{"formula": "L12 TaRh3", "sg": "Pm-3m", "xc": "r2SCAN+rVV10", "volume [Å3/atom]": 14.3, "expt.": "volume = 14.38 Å³/atom (diffraction)"}
{"formula": "CuSe₃Br", "sg": "Pmna", "xc": "HSE06+D3", "theoretical minimum direct band gap [eV]": 1.91}
{"formula": "erbium vanadate", "sg": "I4₁/amd", "xc": "r2SCAN+D3", "bulk modulus [GPa]": 154, "expt.": "bulk modulus = 134 GPa (single crystal, single-crystal XRD in helium)"}
{"formula": "strontium dihydroxide", "sg": "Pnma", "xc": "HSEsol", "volume [Å3/atom]": 11.2}
{"formula": "zircon-type yttrium chromate(V)", "xc": "RPBE", "elastic constant C33 [GPa]": 268, "elastic constant C44 [GPa]": 43.2, "elastic constant C66 [GPa]": 16.8}
{"formula": "chalcopyrite copper indium ditelluride", "xc": "LAK", "volume [Å3/atom]": 32.3, "expt.": "volume = 29.33 Å³/atom (diffraction)"}
{"formula": "pyrochlore yttrium dititanate", "xc": "DFT-r2SCAN", "enthalpy of formation [eV/atom]": -3.66, "expt.": "formation enthalpy = -3870 kJ/mol (powder, 298.15 K, oxide melt solution calorimetry)"}
{"formula": "dolomite CaMg(CO3)2", "sg": "R-3", "xc": "DFT-HSE06", "elastic constant C33 [GPa]": 114, "elastic constant C44 [GPa]": 40.4, "elastic constant C66 [GPa]": 68.1, "expt.": "C33 = 112.8 GPa (ultrasonic), C44 = 39.8 GPa (ultrasonic)"}
{"formula": "monoclinic chromic chloride", "xc": "vdW-DF3-opt2", "μ_spin(Cr) [μ_B]": 2.65, "expt.": "CrCl3 (hexagonal): ordered moment = 2.7 μB (for Cr, neutron diffraction)"}
{"formula": "sursassite Mn₂Al₃Si₃O₁₄H₃", "xc": "optB88-vdW", "elastic constant C33 [GPa]": 269, "elastic constant C44 [GPa]": 58.5, "elastic constant C66 [GPa]": 86.7}
{"formula": "sulvanite Cu3VS4", "sg": "P-43m", "xc": "r2SCAN+D4", "volume [Å3/atom]": 19.1, "expt.": "volume = 19.59 Å³/atom (diffraction)"}
{"formula": "BaCoF4", "sg": "Cmc21", "xc": "r2SCAN0", "μ_spin(Co) [μ_B]": 2.65, "expt.": "ordered moment = 3.4 μB (for Co, 4.7 K)"}
{"formula": "rutile magnesium difluoride", "xc": "PET-OMATPES (a learned potential that was trained on r2SCAN), at its own relaxed structure and not DFT's", "volume [Å3/atom]": 10.8, "expt.": "volume = 10.73 Å³/atom (diffraction)"}
{"formula": "SnCaSiO₅", "sg": "C2/c", "xc": "rev-vdW-DF2", "cell length a [angstrom]": 6.705, "lattice parameter b [angstrom]": 8.960, "unit cell dimension c [angstrom]": 7.176, "lattice angle β [°]": 113.35, "expt.": "a = 6.668 Å (X-ray diffraction, on the paper's own axes)"}
{"formula": "Be4Si2O7(OH)2", "sg": "Cmc21", "xc": "optB88-vdW", "cell length a [angstrom]": 8.732, "lattice parameter b [angstrom]": 15.218, "unit cell dimension c [angstrom]": 4.587, "expt.": "a = 8.713, b = 15.268, c = 4.568 Å (diffraction, on the paper's own axes)"}
{"formula": "In₂Li₂SiS₆", "sg": "Cc", "xc": "DFT-PBEsol", "theoretical minimum direct band gap [eV]": 2.10, "expt.": "band gap = 3.61 eV"}
{"formula": "rock-salt caesium fluoride", "sg": "Fm3̄m", "case": "single point on the r2SCAN geometry", "xc": "r2SCAN with independent particles and G0W0's gap", "high-frequency dielectric constant": 2.15, "expt.": "electronic permittivity = 2.16"}
{"formula": "Mg₁₀Si₃O₁₈H₄", "sg": "Pnn2", "xc": "revTPSS", "enthalpy of formation [eV/atom]": -2.51, "expt.": "Mg10Si3O18H4 (superhydrous B, Pnnm): formation enthalpy = -9328 kJ/mol (298 K, drop-solution calorimetry)"}
{"formula": "Pd₃Gd", "sg": "Pm3̄m", "xc": "BEEF-vdW, with its ensemble's spread", "enthalpy of formation [eV/atom]": -0.86, "expt.": "formation enthalpy = -319 kJ/mol (powder, direct synthesis calorimetry)"}
{"formula": "KBOC", "sg": "R3m", "xc": "r2SCAN0", "theoretical electronic band gap [eV]": 8.07}
{"formula": "InTi₂C MAX phase", "xc": "rev-vdW-DF2", "shear modulus (isotropic average) [GPa]": 101, "polycrystalline Young's modulus E [GPa]": 242, "isotropic transverse contraction ratio": 0.199, "elastic constant C11 [GPa]": 292, "elastic constant C12 [GPa]": 69.6, "elastic constant C13 [GPa]": 58.2}
{"formula": "spinel zinc cobaltite", "case": "geometry optimized at the r²SCAN+U level", "xc": "DFT-HSE06", "theoretical electronic band gap [eV]": 3.95, "expt.": "ZnCo2O4 (Fd-3m): band gap = 1.3 eV (film, x-ray photoemission and absorption with optical spectroscopy)"}
{"formula": "triuranium silicide", "sg": "I4/mcm", "xc": "PBE+D3", "cell length a [angstrom]": 5.914, "unit cell dimension c [angstrom]": 8.431, "expt.": "a = 6.03, c = 8.696 Å (δ, phase stable below 765 C)"}
{"formula": "SrLiBO₃", "sg": "P2₁/c", "xc": "r2SCANh", "theoretical minimum direct band gap [eV]": 6.29}